## ordered Li4Ba1.5Sr1.5Si2N6 (P2)
PBEsol ΔSCF, scaled to measurement results
estimated lowest 4f→5d absorption energy of Ce³⁺: 2.27 eV

## ordered Ge0.5Si0.5 (P21)
HSE06 hybrid DFT results
calculated band gap E_g: 0.99 eV
expt.: Ge0.5Si0.5 (alloy, amorphous): optical gap 1.45 eV (film, hydrogenated a-Si,Ge:H, about 50 at.% Ge, glow discharge, Tauc plot)

## Ta4PtZn2 (I4/mmm)
r2SCAN meta-GGA results
magnetic moment per atom: 0.00 Bohr magnetons per atom

## Hf2SnO5 (P21/c), Sc on Hf's site
the study of a defect (r2SCAN+rVV10, against HSE06's band edges, with one trapped carrier's self-interaction removed) results
ΔE_f of the defect at midgap under optimal growth conditions for its formation: 0.56 eV

## Bi3Te (Pmm2)
r2SCAN+rVV10 results
ΔH_f: -0.03 eV/atom

## Ca8Ni15O21(BO5)(O2)7 (P1)
r2SCAN+U results
mass density: 3.77 g/cm3
ΔE vs. competing phases: 157 meV per atom

## ordered Mg0.5Zn0.5GaAlTeSe3 (P1)
r2SCAN+rVV10 results
mass density: 4.60 g/cm3
ΔE vs. competing phases: 38 meV per atom
cohesive energy: 3.57 eV/atom

## RhPt6Ge (Amm2)
r2SCAN meta-GGA results
K_0: 228 GPa

## Y7Sc4AlN12 (Cm)
HSEsol results
mean atomic volume: 12.8 Å3/atom

## CaPbSb2O7 (Imma)
r2SCAN meta-GGA results
mass density: 6.86 g/cm3
ΔE vs. competing phases: 57 meV per atom
cohesive energy: 4.59 eV/atom
total density of states (TDOS) at E_F: 0.10 per eV per atom

## TiNiSi-type NbOsSi
r2SCAN meta-GGA results
mean atomic volume: 14.9 Å3/atom

## Ta8Ir8Cu3Ga3Sn5(11-20) surface (R3m)
r2SCAN meta-GGA results
specific surface energy: 2.12 J m⁻²